DFT results

Crystal & Symmetry & System & Theory & Result & observed \\
\hline
TlFeO2 & R32 & - & r²SCAN+U & density 7.52 g/cm^3; energy relative to competing phases -20 meV atom⁻¹ & - \\
PdSi3 & P63/mmc & - & r²SCAN & calculated bandgap 0.00 eV & - \\
Sr$_{4}$NiO$_{5}$ & P$\bar{3}$m1, no. 164 & - & r²SCAN+U & largest atomic magnetic moment 1.48 Bohr magnetons; magnetic polarization J 0.00 T; energy advantage of parallel spin alignment over the best alternative arrangement -4 meV per magnetic atom & - \\
MnTiIrO$_{6}$ & Pmn2$_{1}$, no. 31 & - & r²SCAN+U & atomic volume 10.3 Å³ per atom & - \\
FeRhIn6 & Pmn21 & - & GGA-PBEsol & density 8.33 g/cm^3; energy relative to competing phases 10 meV atom⁻¹; density of states at the Fermi level 0.16 per eV per atom & - \\
Ca$_{4}$YAl$_{5}$O$_{10}$ & P2$_{1}$/c, no. 14 & spin polarisation off & r²SCAN & formation enthalpy -2.97 eV/atom & - \\
AgSbO3 & C2/m & - & r²SCAN & calculated bandgap 0.65 eV & AgSbO3 (ilmenite, R-3): band gap = 2.5 eV (ceramic, 300 K, spectroscopic ellipsometry) \\
Ga$_{3}$Se$_{4}$ & P2, no. 3 & - & r²SCAN+rVV10 & atomic volume 25.4 Å³ per atom & - \\